First-principles data

Formula  Space group  Case  Functional  Computed bandgap [eV]  observed
Sn₂AuPd₃  P-3m1  uniaxial strain ∥ [1-100]: +1%  PBEsol  0.00  -
HgCdTe₂  P-4m2  external pressure of 1 GPa  HSE06  0.66  -
Nb₂TaN₃  P-3m1  -  LDA (VWN)  0.00  -
Mg2CdZnO4  P3m1  +2% biaxial strain in the (11-20) plane  HSE06@PBE  2.32  -
InAu  P4/mmm  initial space group P4/mmm  PBE  0.00  InAu (phase not stated): band gap = 0 eV (a metal, no gap)
BiTaSc₂O₈  I-4  at the lattice parameters of Sc₂TaNbO₈  rev-vdW-DF2  1.72  -
Y₂OSe₂  -  two-dimensional crystal, at the lattice parameters of Bi₂OSe₂  PBE  0.46  -
caesium lithium yttrium chloride (Cs₂LiYCl₆)  P4/mmm  P4/mmm chemical order, 67% hetero-pairs  HSE06  5.09  Cs2LiYCl6 (Fm-3m): band gap = 7.5 eV (estimate from optical spectroscopy)